Calculated properties

formula	space group	case	theory	remark	result	expt.
ZnGa3ON3(100) slab	Pmn21	-	r²SCAN	-	surface energy 1.77 J m⁻²	-
β-NaFeO2-type magnesium silicon nitride	-	temperature: 300	Boltzmann equation in PBEsol	-	average lattice thermal conductivity at room temperature from the Boltzmann transport equation (PBEsol) 52.38 W m⁻¹ K⁻¹; lowest directional κL at room temperature from the PBEsol phonon Boltzmann transport equation 47.86 W m⁻¹ K⁻¹; lattice thermal conductivity anisotropy κ_max/κ_min at room temperature (PBEsol, BTE) 1.15; PBEsol-BTE average phonon linewidth normalized by frequency at room temperature 0.44 %; coherence fraction κC/κL at room temperature (PBEsol, BTE) 0.65 %	thermal conductivity 23 W/(m K) (polycrystal, 300 K)
magnesium mercury zinc selenide Mg2HgZn2Se5	I-4m2	-	Boltzmann equation in r2SCAN+rVV10	-	relative coherence contribution to the lattice thermal conductivity at room temperature (BTE, r2SCAN) 4.48 %; lattice thermal conductivity anisotropy ratio κ_max/κ_min at room temperature (BTE, r2SCAN) 3.19; r2SCAN BTE phonon thermal conductivity κph in the direction of poorest heat conduction at room temperature 0.99 W m⁻¹ K⁻¹; r2SCAN BTE mode-averaged phonon linewidth normalized by frequency at room temperature 2.52 %; BTE-calculated mean phonon thermal conductivity κph at room temperature using the r²SCAN functional 2.42 W m⁻¹ K⁻¹	-
Ge3SbTe6(20-1) slab	P21/m	-	r2SCAN+rVV10	-	electron work function 4.91 eV	-
AgZn2AlSe4	I-42m	-	r2SCAN+rVV10	-	LTC in the direction of easiest heat flow at room temperature from the phonon Boltzmann equation at the r2SCAN level 3.15 W m⁻¹ K⁻¹	-
vanadium nitride V8N	P42/mnm	(210) face	r²SCAN	-	surface energy 2.89 J m⁻²	-
nickel manganese oxide Ni2Mn3O8	C2/m	-	Boltzmann equation in r2SCAN+U+rVV10	-	coherence fraction κC/κL at room temperature (r2SCAN+U, BTE) 1.00 %; r2SCAN+U BTE mode-averaged phonon linewidth normalized by frequency at room temperature 0.80 %	-
strontium niobium oxide Sr14Nb6O29	P1	-	HSE	-	theoretical band gap 4.86 eV	-
intermetallic Ni3PtGa4(11-20) slab	R3	spin-paired calculation	r²SCAN	-	surface energy 1.63 J m⁻²	-
aluminum tin telluride Al2SnTe	I-42d	-	HSE06+D3	-	formation energy from the elements -0.10 eV/atom	-
ε-niobium nitride(20-21) slab	P63/mmc	-	r²SCAN	-	surface energy 1.56 J m⁻²	-
samarium iron germanide SmFe2Ge2	I4/mmm	-	r²SCAN	4f moments left out	magnetization M 1.06 Bohr magnetons per atom	-